compound & space group & system & functional & average volume per atom [Å^3/atom] & expt. \\
\hline
CdZn7As8O28 & P1, triclinic & - & DFT (PBEsol) & 12 & - \\
Nb2PS2 & P63/mmc, hexagonal & - & r2SCAN+rVV10 & 18 & - \\
LaMgPd & P-62m & - & DFT (r2SCAN) & 24 & - \\
Ac2Al9 & I4/mmm, tetragonal & - & DFT (r2SCAN) & 22 & - \\
BaZnSi & P-6m2, hexagonal & - & DFT (r2SCAN) & 27 & BaZnSi (P63/mmc): volume 26.90 Å³/atom (diffraction) \\
Sc3TaO7 & C2221, orthorhombic & - & DFT (r2SCAN) & 12 & - \\
Li2SiSe3 & Cmc21, orthorhombic & - & r2SCAN+rVV10 & 23 & - \\
CdZn3Be4Se8 & P-42m, tetragonal & - & DFT (r2SCAN) & 21 & - \\
MgVO3 & P-1, triclinic & treated as non-magnetic & DFT (r2SCAN) & 10 & MgVO3 (Cmmm): volume 13.88 Å³/atom (diffraction) \\
Sc6S7 & P-3, trigonal & - & r2SCAN+rVV10 & 19 & - \\
ZnAl6As4Se4 & P-421m, tetragonal & - & r2SCAN+rVV10 & 23 & - \\
Y4N2Te3 & Pnnm, orthorhombic & - & DFT (r2SCAN) & 26 & - \\
CuTa12Mo11O48 & C2 & - & PBE0 & 12 & - \\
Ga4Ge9P10Te3 & Pm-3 & - & r2SCAN+rVV10 & 21 & - \\
Na3AuTe2Br12 & P-1, triclinic & - & r2SCAN+rVV10 & 31 & - \\
Mg4PoSe3 & P-3m1, trigonal & - & DFT (r2SCAN) & 23 & - \\
ZnTiGeO5 & Cc, monoclinic & treated as non-magnetic & DFT (r2SCAN) & 10 & - \\
Rb2In3Re5O20 & I-4, tetragonal & - & DFT (r2SCAN) & 18 & - \\
ordered Ta1.5Nb0.5Si & Cmmm, orthorhombic & - & DFT (PBEsol) & 16 & - \\
Li2Rh2ZnAl2Si & P-4m2, tetragonal & - & DFT (r2SCAN) & 13 & - \\
ZnBe4PoTe4 & R3m & - & r2SCAN+rVV10 & 24 & - \\
CsWO3F & P-6, hexagonal & - & DFT (r2SCAN) & 18 & - \\
Y5Ir4Ge10 & P4/mbm, tetragonal & - & DFT (r2SCAN) & 19 & - \\
γ-P3N5 & Imm2, orthorhombic & - & DFT (r2SCAN) & 9 & volume 9.25 Å³/atom (diffraction) \\